Computed values

Within HISS, a neutral Zn-on-Al antisite in Mg3ZnAl3Ge2 [P31m] (27-atom cell) is found to have a density of states within about 0.4 eV of the Fermi level of 0.213 states/eV per atom.
An As-for-Ge substitution (As_Ge) (site 1 of 2) in Y8Ge5Sn [I-4, #82] (1 out of 10) was studied in r2SCAN, where its density of states within about 0.4 eV of the Fermi level equals 0.523 states/eV per atom.
Within HISS, La2PtPdP2 [P-6m2] is found to have a density of states within about 0.4 eV of the Fermi level of 0.224 states/eV per atom.
Within PBEsol, a Fe-for-Ir substitution (Fe_Ir) (site 1 of 3) in Y2Ir4NiGa3 [C222, #21] (1 out of 12) is found to have a density of states within about 0.4 eV of the Fermi level of 0.676 states/eV per atom, a spin polarisation near the Fermi level of -4.69 %, a net spin moment of the cell of 1.96 μB and a largest spin moment on one atom of 2.230 μB.
Within HISS, Hf6ZrTiN2 [Fm-3m, #225] is found to have a density of states within about 0.4 eV of the Fermi level of 0.717 states/eV per atom, a shear modulus (Hill average) of 94.83 GPa, a Young's modulus (Hill average) of 236.8 GPa, a highest zone-centre vibration of the computed cell of 533.0 cm⁻¹, a Poisson's ratio (Hill average) of 0.249 and a longitudinal speed of sound in a polycrystal of 4.988 km/s.
Within HSE06, Sr2LaMn2O7 [I4/mmm] is found to have a density of states within about 0.4 eV of the Fermi level of 0.044 states/eV per atom, a spin polarisation near the Fermi level of 100 % and a largest spin moment on one atom of 3.208 μB. In experiments on it, the ordered moment is 2.63 μB (bilayer Ruddlesden-Popper, tetragonal, type-A AFM, for Mn, 20 K, single crystal neutron diffraction).
A Ta-for-Hf substitution (Ta_Hf) (6-fold site) in Hf5Si4 [P4_12_12, #92] (1 out of 20) was studied in HSEsol, where its density of states within about 0.4 eV of the Fermi level equals 0.373 states/eV per atom.
Within r2SCAN, Zn substituting for Nb in Nb3S4 [P63/m] (1 in 12) is found to have a density of states within about 0.4 eV of the Fermi level of 0.346 states/eV per atom.
Within r2SCAN, Cu3InO6 [C2/m, #12] is found to have a density of states within about 0.4 eV of the Fermi level of 0.194 states/eV per atom, a spin polarisation near the Fermi level of -22.66 % and a largest spin moment on one atom of 0.969 μB.
A neutral Sn interstitial in Zr3SnTe8 [P63mc] (24-atom cell) was studied in HSE06, where its density of states within about 0.4 eV of the Fermi level equals 0.212 states/eV per atom.
Within r2SCAN, TiMo3Se8 [Pmm2, #25] is found to have a density of states within about 0.4 eV of the Fermi level of 0.327 states/eV per atom.
An Al-for-vanadium substitution (Al_V) in WV2O6 [P4_2/mnm, #136] (1 out of 8) was studied in HSE06, where its density of states within about 0.4 eV of the Fermi level equals 0.000 states/eV per atom, its net spin moment of the cell equals 14 μB and its largest spin moment on one atom equals 1.653 μB.